DFT results

When a (110)-oriented surface of sphalerite (zinc(II) sulfide) (5.7 Å thick film) is calculated with WC, the IP is 6.0 eV. Measurements on the (110) surface of ZnS (F-43m) find an ionisation energy of 7.5 eV ((110) face, photoemission). When Si substituting for As in Mg3AsSb (space group Pm) (1 in 6) is calculated with DFT (LDA), the theoretical widest band gap in the vicinity of the Fermi level is 0.229 eV and the theoretical highest occupied to lowest unoccupied eigenvalue gap is 0.000 eV. We ran DFT (LDA) on Y2ScAl5N8 (space group P1, triclinic) and found that its E_mix (ref. YSc3N4 and YAl3N4, both C2/m) is 46.44 meV/atom. We ran rev-vdW-DF2 on a sheet of AgPb4O4Cl (space group P4/n) (2 layers) and found that its IP is 5.7 eV. When a (001)-oriented surface of tungsten (W) (space group Pm-3n, cubic) (5.7 Å thick film) is calculated with DFT-PBEsol, the specific surface energy is 3.7 J m⁻². Experiment gives W (Im-3m) a mean surface energy of 2.9 J/m² (crystal-vapour). We ran r2SCAN+rVV10 on a Si_In center in YScInN3 (space group Imm2, orthorhombic) (-1% (100) epitaxial strain, dopant fraction 1/5) (remark: doubtful) and found that its theoretical widest band gap in the vicinity of the Fermi level is 1.089 eV. When a (11-20)-oriented surface of niccolite (nickel arsenide) (7.2 Å thick film) is calculated with DFT (r2SCAN), the work function is 5.1 eV. When a H_i^{0} center in ZrTaNb2N4 (space group P-6m2, hexagonal) (pure-element reservoirs, 32-atom supercell) is calculated with DFT (r2SCAN), the formation energy E_f is 0.6 eV. When a Ga_Al^{0} center in MgGaAlSe4 (space group I-4, tetragonal) (pure-element reservoirs, 35-atom supercell) is calculated with DFT-PBEsol, the formation energy E_f is 0.6 eV. We ran DFT-PBEsol on a neutral Al interstitial in InAlO3 (space group P63/mmc) (30-atom cell, from the pure elements) (remark: doubtful) and found that its formation energy E_f is 3.8 eV. We ran EAM (force field) on CoNiCu (space group I4mm) and found that its V/N is 11 Å³ per atom. When ordered Ge0.625Si0.375 (space group P3m1, trigonal) is calculated with MS2, the theoretical widest band gap in the vicinity of the Fermi level is 0.641 eV and the theoretical highest occupied to lowest unoccupied eigenvalue gap is 0.641 eV.